PBE gives cubic potassium niobate (+1.2% uniaxial strain along [111]) a volume of 13 Å³/atom. In experiments on unstrained KNbO3 (P4mm), the volume is 12.98 Å³/atom (diffraction).
PBE predicts that Mo4Ta2CN5 (#156) (+2% biaxial strain in the (0001) plane) has a lattice constant a of 2.955 Å, a lattice constant c of 17.10 Å, a density of 10.63 g/cm³, a mean distance to the nearest neighbour of 2.207 Å, a shortest distance from Ta to its first shell of neighbours of 2.222 Å and a longest distance from Ta to its first shell of neighbours of 2.253 Å.
Stillinger-Weber (force field) predicts that ordered Cd0.5Hg0.5Se (#156) (+2.4% uniaxial strain along [1-100], other dimensions held) has an energy relative to the unstrained cell of 4.249 meV/atom and a uniaxial stress, positive in tension of 2.000 GPa.
PBEsol gives L10 titanium aluminide a density of states within about 0.2 eV of the Fermi level of 0.900 states/eV per atom, a mean Fermi velocity of 3.726 10⁵ m/s, a shear modulus (Hill average) of 70.19 GPa, a Young's modulus (Hill average) of 175.6 GPa, a Poisson's ratio (Hill average) of 0.251 and a longitudinal speed of sound in a polycrystal of 7.351 km/s. In the lab, TiAl (γ, P4/mmm) shows a shear modulus of 75.7 GPa (298 K), a Young's modulus of 175 GPa and a Poisson's ratio of 0.238.
r2SCAN predicts that TiVN2 (Pmm2) has a density of states within about 0.2 eV of the Fermi level of 0.750 states/eV per atom and a mean Fermi velocity of 2.191 10⁵ m/s.
PBE+D3(BJ) gives SnHfS2Se2 (#6) a density of 6.011 g/cm³, a mean distance to the nearest neighbour of 2.580 Å, a lattice constant a of 5.971 Å, a lattice constant b of 3.681 Å, a lattice constant c of 6.528 Å and a β of the conventional cell of 91.17 °.
PBE gives Cr3Ir (Pm-3n) (remark: doubtful) a density of 11.54 g/cm³, a mean distance to the nearest neighbour of 2.391 Å, a lattice constant a of 4.644 Å and a mean distance from the Cr site to its 14 nearest neighbours of 2.699 Å. Measurements on it find a = 4.681 Å (298 K, powder X-ray diffractometry).
PBE predicts that Fe9ErGe2 (#141) has a volume of 13 Å³/atom.
LDA gives Cr3MnTe4 (P2/m) a net magnetic moment of 1.7 μB/atom.
PBEsol predicts that Ni2MgSi (#194) has a density of 5.389 g/cm³, a mean distance to the nearest neighbour of 2.382 Å, a lattice constant a of 3.874 Å, a lattice constant c of 8.052 Å and a mean distance from the Mg site to its 14 nearest neighbours of 2.798 Å.
PBE gives kappa-gallium oxide (#33) a calculated smallest direct gap of 2.481 eV. Measurements on Ga2O3 (Pna21) find a smallest direct gap of 5.0 eV (ε (κ)).
LDA (VWN)+U gives a 2D sheet of cobalt chloride (CoCl2) (+2% uniaxial strain along a shortest lattice vector) a net magnetic moment of 1.0 μB/atom.
r2SCAN predicts that Zn2CdO3 (#156) has a formation energy of -1.4 eV/atom.
LDA gives cassiterite (tin dioxide) (+3% uniaxial strain along [001]) (remark: without LO-TO splitting) a highest zone-center phonon frequency of 743 cm-1. In the lab, unstrained SnO2 (rutile, P42/mnm) shows a highest zone-centre phonon of 779.5 cm⁻¹ (powder, 80 K, Raman spectroscopy).
PBEsol predicts that GeZrSnS6 (#156) (on the lattice of HfZrSnS6) has a density of states within about 0.2 eV of the Fermi level of 0.550 states/eV per atom.
PBEsol gives ordered Ta0.5Nb0.5VO5 (#6) a formation energy of -2.5 eV/atom.
r2SCAN+D3(BJ)-ATM gives w-BN (P63mc) (-0.8% biaxial strain in the (10-10) plane) (remark: without LO-TO splitting) a highest zone-center phonon frequency of 1159 cm-1. In experiments on unstrained BN (hexagonal, AA' stacking, P63/mmc), the highest zone-centre phonon is 1367 cm⁻¹ (infrared spectroscopy).
PBEsol predicts that Al3P2As (P3m1) (+0.75% biaxial strain in the (10-10) plane) (remark: without LO-TO splitting) has a highest zone-center phonon frequency of 428 cm-1.
MACE-MPA-0 (machine-learned potential) predicts that PbCdFe4Mn2 (#166) has a formation energy of 0.4 eV/atom.
MACE-MPA-0 (machine-learned potential) predicts that La3ScO4Cl4 (I4mm) has a formation energy of -3.2 eV/atom.
PBE gives ordered Ba0.5Sr0.5TiO3 (#38) (-0.75% uniaxial strain along [001]) a mean electron effective mass of 0.63 m_e.
PBEsol gives NiCoSe2 (#164) a density of states within about 0.2 eV of the Fermi level of 0.849 states/eV per atom and a mean Fermi velocity of 3.280 10⁵ m/s.
r2SCAN predicts that BiAuHg2 (#216) (at 3 GPa) has a lattice constant a of 7.176 Å, a density of 14.51 g/cm³, a mean distance to the nearest neighbour of 3.107 Å, a shortest distance from Au to its first shell of neighbours of 3.107 Å, a longest distance from Au to its first shell of neighbours of 3.107 Å and a change in volume of -4.233 %.
PET-OMat-S (machine-learned potential) gives Ni3Cu3Mn2 (#99) an elastic constant C44 of 98.13 GPa.